Simulation summary

formula; space group; system; theory; remark; theoretical smallest direct gap [eV]; expt.
ordered Hf0.5Zr0.5O2; #11; -; HSE06@PBE; -; 6.311; -
w-boron nitride; #186; -2.4% axial strain in the [1-100] direction; GW (G₀W₀@PBEsol); -; 10.20; BN (hexagonal (h-BN), P63/mmc): smallest direct gap 6.45 eV (film, doped, 300 K, photocurrent excitation spectroscopy)
ordered AlAs0.75Sb0.25; #156; -; GGA-PBE; -; 0.598; -
Ba2SrSeO6; #148; lattice fixed to that of Ba2SrTeO6; r²SCAN; -; 2.713; -
CsCl-type cesium auride; #221; +1.2% axial strain in the [001] direction; GGA-PBE; -; 1.776; -
GeSSe; -; sheet; HSE06; -; 0.819; -
BST50 (BaSrTi2O6); #6; under biaxial strain of +2.4% in the (100) plane; TPSS; -; 2.389; BaSrTi2O6 (alloy, Pm-3m): smallest direct gap 3.96 eV (film, optical transmittance)
Al5GaN6; #157; -; GGA-PBE; -; 3.606; -
TiNiSi; F-43m; +1.6% uniaxial strain along [111]; GW (G₀W₀@PBE); -; 1.972; -
lisitsynite (KBSi2O6); -; at p = 1.5 GPa; GGA-PBE; -; 5.723; -
HgMgSeTe; #160; -; GGA-PBEsol; -; 0.226; -
1T-HfS2; P-3m1; -0.8% biaxial strain in the (0001) plane; HSE06@PBE; -; 2.745; -
cubic BZO; #221; biaxially strained by +2% in the (110) plane, cell otherwise fixed; GW (G₀W₀@LDA); -; 4.905; unstrained BaZrO3 (cubic perovskite, Pm-3m): smallest direct gap 5.3 eV (Gamma-Gamma)
In3BP4; #215; at p = 1 GPa; HSE06@PBE; -; 1.736; -
PbSi5N8; #6; -; GGA-PBEsol; -; 1.677; -
ordered W0.5Mo0.5Se2; -; two-dimensional crystal, lattice fixed to that of WMoS4; GGA-PBE; -; 1.408; -
SnOS; #198; under uniaxial strain of +3% in the [110] direction, other dimensions fixed; LDA; doubtful: the gap is so narrow that the bands may be crossed or inverted; 0.221; -
CrSi2; P6422; -1.5% biaxial strain in the (0001) plane; HSE06; -; 1.666; unstrained CrSi2 (P6222): smallest direct gap 0.67 eV (optical absorption)
SrPbTi2O6; #123; under biaxial strain of -1% in the (001) plane; r2SCAN+rVV10; -; 2.427; -
ordered Mg0.5Hg0.5Se; #186; -; HSE06@PBE; -; 1.008; -
MgCdZn4O6; #10; under biaxial strain of -0.8% in the (001) plane; mBJ; -; 2.867; -
ordered ZnSe0.5Te0.5; #160; under biaxial strain of +1.5% in the (0001) plane; LDA; -; 0.551; unstrained ZnSe0.5Te0.5 (alloy, F-43m): band gap 2.12 eV
ordered PbSe0.25Te0.75; #156; -; HSEsol; -; 1.435; -
Pb2HfSnO6; #123; lattice fixed to that of Pb2TiSnO6; LDA; -; 2.475; -